Crystal  Space group  System  measured  Theory  Result
CoNi2Cu3Sn2  Pm  -  -  DFT (PBEsol)  a 4.699 angstrom; unit-cell edge length b 4.239 angstrom; c 5.208 angstrom; theoretical density 9.675 g/cm^3; ⟨d_NN⟩ 2.566 angstrom; lattice parameter β (conventional cell) 90.72 deg
TaNbSe3  P21/m  -3% strain applied along the [010] axis  -  DFT (PBE)  a 6.679 angstrom; unit-cell edge length b 3.330 angstrom; c 9.341 angstrom; theoretical density 8.411 g/cm^3; ⟨d_NN⟩ 2.582 angstrom; d_min(Ta–first shell) 2.535 angstrom
Mg2ZnO3  P-3m1  +2% strain applied along the [0001] axis  -  DFT (PBE)  a 3.017 angstrom; c 7.543 angstrom; theoretical density 4.524 g/cm^3; ⟨d_NN⟩ 2.136 angstrom; d_min(Mg–first shell) 2.124 angstrom; maximum distance from Mg to its first-shell neighbors 2.142 angstrom
ordered ZnSe0.5Te0.5  Pmn21  -  -  DFT (PBEsol)  a 4.133 angstrom; unit-cell edge length b 7.158 angstrom; c 6.782 angstrom; theoretical density 5.583 g/cm^3; ⟨d_NN⟩ 2.487 angstrom
B2 TiRu  Pm-3m  at 2.5 GPa  TiRu (CsCl type, Pm-3m) at ambient pressure: a = 3.06 Å  DFT (PBEsol)  a 3.034 angstrom; theoretical density 8.856 g/cm^3; ⟨d_NN⟩ 2.627 angstrom; d_min(Ti–first shell) 2.627 angstrom; maximum distance from Ti to its first-shell neighbors 2.627 angstrom; ΔV/V_0 -1.046 %
CdSn3O4  P4mm  -  -  rev-vdW-DF2  a 3.920 angstrom; c 9.391 angstrom; theoretical density 6.128 g/cm^3; ⟨d_NN⟩ 2.230 angstrom
NiAl2In  P2/m  +1.2% isotropic strain within the (001) plane  -  DFT (PBE)  a 5.353 angstrom; unit-cell edge length b 3.076 angstrom; c 8.560 angstrom; theoretical density 5.479 g/cm^3; ⟨d_NN⟩ 2.637 angstrom; d_min(In–first shell) 2.606 angstrom
sodium lanthanum titanate  Pmm2  external pressure of 2.5 GPa  -  DFT-LDA  a 3.802 angstrom; unit-cell edge length b 7.709 angstrom; c 3.802 angstrom; theoretical density 5.269 g/cm^3; ⟨d_NN⟩ 2.051 angstrom; d_min(O–first shell) 1.856 angstrom
AlVC2  P3m1  +1% isotropic strain within the (0001) plane  -  DFT (PBE)  a 3.413 angstrom; c 9.136 angstrom; theoretical density 3.674 g/cm^3; ⟨d_NN⟩ 1.951 angstrom; d_min(Al–first shell) 1.978 angstrom; maximum distance from Al to its first-shell neighbors 2.160 angstrom
WZrS4  -  2D sheet, uniaxially strained in-plane by +0.5%, normal to a shortest lattice vector  -  DFT (PBE)  a 3.333 angstrom; unit-cell edge length b 5.953 angstrom; ⟨d_NN⟩ 2.460 angstrom; out-of-plane distance between the outermost atoms 3.202 angstrom; d_min(S–first shell) 2.442 angstrom; maximum distance from S to its first-shell neighbors 2.632 angstrom
Cd3SeTe2  Imm2  -0.75% isotropic strain within the (010) plane  -  r2SCAN meta-GGA  a 4.510 angstrom; unit-cell edge length b 13.72 angstrom; c 6.352 angstrom; theoretical density 5.671 g/cm^3; ⟨d_NN⟩ 2.716 angstrom; d_min(Se–first shell) 2.659 angstrom
ordered MgSn0.5Ge0.5N2  Pc  +2% isotropic strain within the (001) plane  -  DFT (PBEsol)  a 5.436 angstrom; unit-cell edge length b 5.827 angstrom; c 8.569 angstrom; theoretical density 4.677 g/cm^3; ⟨d_NN⟩ 1.955 angstrom; d_min(N–first shell) 1.880 angstrom
ordered Zr0.5Hf0.5O2  P-4m2  +1% isotropic strain within the (001) plane  -  DFT (PBE)  a 3.641 angstrom; c 5.234 angstrom; theoretical density 7.984 g/cm^3; ⟨d_NN⟩ 2.081 angstrom; d_min(Hf–first shell) 2.076 angstrom; maximum distance from Hf to its first-shell neighbors 2.076 angstrom
stannite CZTS  -  -  a = 5.434, c = 10.856 Å (single crystal, single-crystal diffraction), density = 4.54 g/cm³ (kesterite, powder, measured density, not X-ray, direct density measurement)  DFT (PBE)  a 5.467 angstrom; c 10.97 angstrom; theoretical density 4.450 g/cm^3; ⟨d_NN⟩ 2.346 angstrom; d_min(Zn–first shell) 2.375 angstrom; maximum distance from Zn to its first-shell neighbors 2.375 angstrom
Sb4N3F3  C2/m  at 12 GPa  -  DFT (PBEsol)  a 11.35 angstrom; unit-cell edge length b 3.583 angstrom; c 9.026 angstrom; theoretical density 7.450 g/cm^3; ⟨d_NN⟩ 2.157 angstrom; d_min(N–first shell) 2.071 angstrom
1T-tin diselenide  P-3m1  -1.5% strain applied along the [1-100] axis  unstrained SnSe2 (CdI2-type layered, P-3m1): a = 3.83 Å (single crystal, HRTEM); unstrained SnSe2 (trigonal, P-3m1): density = 6.01 g/cm³  PBE+D3(BJ)  a 3.801 angstrom; c 6.045 angstrom; theoretical density 6.017 g/cm^3; ⟨d_NN⟩ 2.714 angstrom; d_min(Sn–first shell) 2.714 angstrom; maximum distance from Sn to its first-shell neighbors 2.731 angstrom
ordered Hf0.5Zr0.5SSe  Cm  -  -  PBE+D3(BJ)  a 13.41 angstrom; unit-cell edge length b 3.674 angstrom; c 6.356 angstrom; theoretical density 5.924 g/cm^3; ⟨d_NN⟩ 2.581 angstrom; lattice parameter β (conventional cell) 118.3 deg
ordered TaW0.5Mo0.5Se4  P3m1  -  -  PBE+D3(BJ)  a 3.351 angstrom; c 25.34 angstrom; theoretical density 8.580 g/cm^3; ⟨d_NN⟩ 2.562 angstrom
CdI2-type magnesium iodide  -  -1.2% isotropic strain within the (0001) plane  unstrained MgI2 (CdI2 type, P-3m1): a = 4.14, c = 6.9 Å; unstrained MgI2 (hexagonal, P-3m1): density = 4.43 g/cm³  PBE+D3(BJ)  a 4.071 angstrom; c 6.871 angstrom; theoretical density 4.682 g/cm^3; ⟨d_NN⟩ 2.897 angstrom; d_min(I–first shell) 2.897 angstrom; maximum distance from I to its first-shell neighbors 2.897 angstrom
La2CuAl  P4/mmm  -0.5% uniaxial strain along [001]  -  DFT (PBE)  a 3.675 angstrom; c 7.693 angstrom; theoretical density 5.888 g/cm^3; ⟨d_NN⟩ 3.213 angstrom; d_min(La–first shell) 3.192 angstrom; maximum distance from La to its first-shell neighbors 3.983 angstrom
ordered InP0.5As0.5  R3m  -2.4% isotropic strain within the (0001) plane  -  DFT (PBE)  a 4.191 angstrom; c 21.34 angstrom; theoretical density 5.149 g/cm^3; ⟨d_NN⟩ 2.584 angstrom; d_min(In–first shell) 2.572 angstrom; maximum distance from In to its first-shell neighbors 2.667 angstrom
TaTiSi4  F222  external pressure of 2.5 GPa  -  DFT (PBE)  a 4.794 angstrom; unit-cell edge length b 8.286 angstrom; c 8.581 angstrom; theoretical density 6.648 g/cm^3; ⟨d_NN⟩ 2.536 angstrom; average distance from the Ta site to its 10 nearest neighbors 2.691 angstrom
ordered BaHf0.5Zr0.5O3  P4/mmm  +0.75% strain applied along the [001] axis  -  DFT (PBEsol)  a 4.166 angstrom; c 8.409 angstrom; theoretical density 7.286 g/cm^3; ⟨d_NN⟩ 2.256 angstrom; d_min(Hf–first shell) 2.083 angstrom; maximum distance from Hf to its first-shell neighbors 2.087 angstrom
Zr2CoCu  Pm  +1.5% strain applied along the [001] axis  -  DFT (PBEsol)  a 3.281 angstrom; unit-cell edge length b 4.059 angstrom; c 5.276 angstrom; theoretical density 7.708 g/cm^3; ⟨d_NN⟩ 2.623 angstrom; d_min(Co–first shell) 2.578 angstrom
trigonal Te  P3121  -  a = 4.46, c = 5.95 Å (trigonal), density = 6.1 g/cm³  PBE+D3(BJ)  a 4.315 angstrom; c 5.972 angstrom; theoretical density 6.600 g/cm^3; ⟨d_NN⟩ 2.914 angstrom; minimum Te–neighbor distance d_min 2.914 angstrom
ordered In0.5Ga0.5P0.5As0.5  I212121  -1.5% strain applied along the [010] axis  -  DFT (PBEsol)  a 5.778 angstrom; unit-cell edge length b 5.665 angstrom; c 11.65 angstrom; theoretical density 5.061 g/cm^3; ⟨d_NN⟩ 2.440 angstrom; d_min(Ga–first shell) 2.381 angstrom
CdSn3S4  R-3m  -3% uniaxial strain along [0001]  -  DFT (PBE)  a 4.129 angstrom; c 38.57 angstrom; theoretical density 5.221 g/cm^3; ⟨d_NN⟩ 2.860 angstrom; d_min(Cd–first shell) 2.792 angstrom; maximum distance from Cd to its first-shell neighbors 2.792 angstrom
ScInSe3  I-4m2  -  -  DFT (PBEsol)  a 3.869 angstrom; c 17.24 angstrom; theoretical density 5.105 g/cm^3; ⟨d_NN⟩ 2.606 angstrom; d_min(In–first shell) 2.546 angstrom; maximum distance from In to its first-shell neighbors 2.546 angstrom
Ag4FeF7  F-43m  -  -  PBE+U  a 9.671 angstrom
Sc4IrPtGa2  R-3m  -1.6% biaxial strain in the (0001) plane  -  DFT (PBEsol)  a 4.547 angstrom; c 22.95 angstrom; theoretical density 8.564 g/cm^3; ⟨d_NN⟩ 2.791 angstrom; d_min(Sc–first shell) 2.785 angstrom; maximum distance from Sc to its first-shell neighbors 2.896 angstrom
CdPbAsCl  P3m1  external pressure of 3 GPa  -  rev-vdW-DF2  a 3.468 angstrom; c 19.21 angstrom; theoretical density 7.134 g/cm^3; ⟨d_NN⟩ 2.821 angstrom; d_min(Pb–first shell) 2.836 angstrom; maximum distance from Pb to its first-shell neighbors 3.468 angstrom
Cs4SnS4  P-43m  -  -  DFT (PBE)  a 7.125 angstrom; theoretical density 3.574 g/cm^3; ⟨d_NN⟩ 2.930 angstrom